Mg$_2$AsN$_3$ [Cmc2$_1$, No. 36]; r²SCAN (remark: without LO-TO splitting); ω$_{max}$(Γ): 838 cm⁻¹
HfVO4 [C2/m]; r2SCAN+U; r2SCAN+U BTE phonon MFP at 50% thermal conductivity accumulation at 300 K: 54.7 nm; 4-phonon to total scattering rate ratio τ$_{4ph}$⁻¹/τ$_{tot}$⁻¹ for heat-carrying modes (phonon BTE, r2SCAN+U, 300 K): 7.9 %; r2SCAN+U lattice thermal conductivity at 300 K for a grain size of 50 nm, normalized to the bulk value: 52.8 %
D022 titanium trialuminide, spin-orbit: if heavy; linear response in r2SCAN; total EPC strength: 0.17
Mg$_2$HfZr$_2$ (0 0 1) [I4/mmm, No. 139]; r²SCAN; surface formation energy: 0.84 J m-2
pyrite-type CdSe2 [Pa-3]; DD-r2SCANH with spin-orbit coupling; smallest vertical gap relative to the band gap E$_g$, both from DD-r2SCANH: 0.23 eV
2H-YCuO$_2$; r²SCAN; total magnetic moment per atom: 0.00 μB per atom
antiperovskite Sr3PbO [Pm-3m]; r²SCAN; volume: 27.6 Å^3/atom [expt.: volume 27.32 Å³/atom (diffraction)]
Hg2ZnTe3 [Cc], (33-1) surface; r2SCAN+rVV10; surface formation energy: 0.31 J m-2
ordered Hf$_{0.5}$Zr$_{0.5}$ [P$\bar{6}$m2, No. 187]; r²SCAN; calculated band gap: 0.00 eV
SrZnB2O5 [C2]; AMSET without the carriers' screening of phonons (r2SCAN's bands fitted to HSE06's, with spin-orbit coupling); μ$_n$ at 600 K from AMSET: 7 cm2/V·s; AMSET power factor at 600 K and optimal electron doping: 1.4 μW/(cm K²); AMSET-predicted Seebeck coefficient α at 600 K for 10¹⁹ cm⁻³ electron doping: -285 uV/K; maximum figure of merit zT under electron doping at 600 K using an assumed lattice thermal conductivity: 0.07; second-best-axis μ$_n$ at 600 K computed with AMSET: 6 cm2/V·s; polar optical phonon scattering rate of electrons in the pure crystal at 600 K: 477.0 per ps
YPt2Si [Pnma], (110) surface; r²SCAN; surface formation energy: 1.48 J m-2
chalcopyrite zinc silicon arsenide [I$\bar{4}$2d, No. 122], gap: HSE06, wavelength: 589, thickness: 500; r2SCAN with independent particles and HSE06's gap; polarization anisotropy of the absorption onset: 0.13 eV; linear absorption coefficient at a wavelength of 589 nm: 0.01 per μm; theoretical maximum solar cell efficiency for a film 500 nm thick: 12.0 %; ion-clamped dielectric constant within the independent-particle approximation (IPA): 10.28 [expt.: electronic permittivity 10.308 (in the basal plane)]
chalcopyrite ZnGeP2 [I-42d], (110) surface; r2SCAN+rVV10; valence band maximum below the vacuum level: 5.56 eV
Sr3Cu2O4Cl2 [I4/mmm]; HSE06, on the structure from r2SCAN; optical dielectric constant: 4.12
KCrO3F [P1]; r²SCAN; theoretical density: 2.73 g cm⁻³; ΔE vs. competing phases: -2 meV/atom; E$_{coh}$ per atom: 4.48 eV atom⁻¹ [expt.: KCrO3F (tetragonal, I41/a): density 2.66 g/cm³ (single crystal)]
CdGeAsP [I2$_1$2$_1$2$_1$, No. 24]; AMSET without the carriers' screening of phonons (r2SCAN's bands fitted to HSE06's, with spin-orbit coupling); Fröhlich scattering fraction for electrons in the impurity-free crystal at 300 K: 94 %; best-to-worst-axis S²σ ratio at 300 K from AMSET, at the electron concentration that maximizes the best-axis S²σ: 1.1; AMSET-calculated best-axis power factor (PF) at 300 K, maximized over electron concentration: 9.3 μW/(cm K²); AMSET n-type conductivity at 300 K for n = 10¹⁹ cm⁻³: 1567 S/cm; μ$_n$ from AMSET at 300 K and 10¹⁹ electrons/cm³: 978 cm2/V·s
ordered BeSnAs$_{0.5}$P$_{1.5}$ (1 1 0) [C2, No. 5]; r2SCAN+rVV10; surface formation energy: 1.16 J m-2
Lu$_4$Hf$_3$O$_{12}$ [P$\bar{1}$, No. 2]; DD-r2SCANH with spin-orbit coupling; calculated band gap: 7.12 eV
calcium orthogermanate (1 0 $\bar{3}$) [P2$_1$/c, No. 14]; r²SCAN; surface formation energy: 0.93 J m-2
NaSn$_2$As$_2$ [R$\bar{3}$m, No. 166]; r2SCAN+rVV10, from the Fermi surface; average plasma frequency: 2.74 eV
Cs6RbS [C2/c]; r²SCAN; calculated band gap: 0.00 eV
SrPa2O6 [P-3m1]; rev-vdW-DF2; ΔE$_f$: -3.75 eV atom⁻¹
Sr$_2$V$_3$O$_8$ [C2/m, No. 12]; r2SCAN+U; ΔE$_f$: -2.81 eV atom⁻¹
Nb2BN [Cmcm]; r²SCAN; electrical resistivity at 300 K: 24.4 micro-ohm cm
AgCu$_2$SbTe$_4$ (1 1 0) [I$\bar{4}$2m, No. 121]; r2SCAN+rVV10; surface formation energy: 0.40 J m-2
Hf$_5$O$_2$N$_5$ [C2/m, No. 12]; r²SCAN; volume: 11.6 Å^3/atom
Ti$_2$AlGe$_3$ (1 1 0) [Amm2, No. 38]; r²SCAN; surface formation energy: 1.41 J m-2
Hf5ZrC4 [C2/m]; r²SCAN; volume: 15.0 Å^3/atom
BaLaCuTe$_3$ (0 0 1) [Cmcm, No. 63]; r²SCAN; surface formation energy: 0.44 J m-2
Ga4TiO8 [C2/m], temperature: 300; HSE; largest principal value of the lattice thermal conductivity tensor at 300 K (HSE06, phonon BTE): 16.79 W/(m K); isotropic average of κ$_l$ at 300 K in the absence of isotopic disorder (HSE06 Boltzmann transport calculation): 9.95 W/(m K); proportion of heat-carrying phonon scattering due to 4-phonon interactions at 300 K (Peierls-Boltzmann equation, HSE06 hybrid functional): 11.4 %; phonon mean free path at which the normalized cumulative κ$_L$ reaches 0.5 (BTE with HSE06, T = 300 K): 32.4 nm; κ$_{lat}$ (a axis, 300 K, HSE06 BTE): 5.14 W/(m K); phononic thermal conductivity κ$_{ph}$ parallel to the crystallographic b axis at 300 K from the BTE at the HSE06 level: 16.79 W/(m K)
ZnPt$_3$O$_6$ [Cmmm, No. 65], element: Zn; r2SCAN+U, harmonic; RMS displacement of Zn along one axis at 298 K (r2SCAN+U): 0.091 Å
ordered Mg$_{0.8}$Zn$_{0.2}$O [C2/m, No. 12]; r²SCAN; calculated hydrostatic band-gap deformation potential (∂E$_g$/∂ ln V): -7.84 eV; dE_g/dP: 45.7 meV per GPa; calculated hydrostatic deformation potential of the lowest direct gap (dE_g^dir/dlnV): -8.13 eV